| crystal | space group | system | method | result | experiment |
|---|---|---|---|---|---|
| Pt3Fe | P4/mmm | - | r²SCAN+rVV10 | electronic DOS in a window of about ±0.4 eV centered on the Fermi energy 0.687 states/eV per atom; maximum site-projected spin moment 3.613 μB | Pt3Fe (Pm-3m): ordered moment = 3.3 μB (for Fe, neutron diffraction) |
| Fe6WMoSi4 | I4/mmm | - | PBEsol | electronic DOS in a window of about ±0.4 eV centered on the Fermi energy 0.636 states/eV per atom; ΔH_mix relative to WFe3Si2 (P4/mmm) and MoFe3Si2 (P4/mmm) -0.510 meV/atom | - |
| Ca3N | P63/mcm | neutral H interstitial (H_{i}), supercell size: 24 atoms | HSE06 | electronic DOS in a window of about ±0.4 eV centered on the Fermi energy 0.362 states/eV per atom | - |
| HfNi12Al3 | P4/mmm | Ag substituting for Ni (site 3 of 5), 2.08% Ag | PBEsol | electronic DOS in a window of about ±0.4 eV centered on the Fermi energy 0.897 states/eV per atom; spin polarization near the Fermi level -16.16 %; total spin moment ms of the cell 5.984 μB; maximum site-projected spin moment 0.249 μB | - |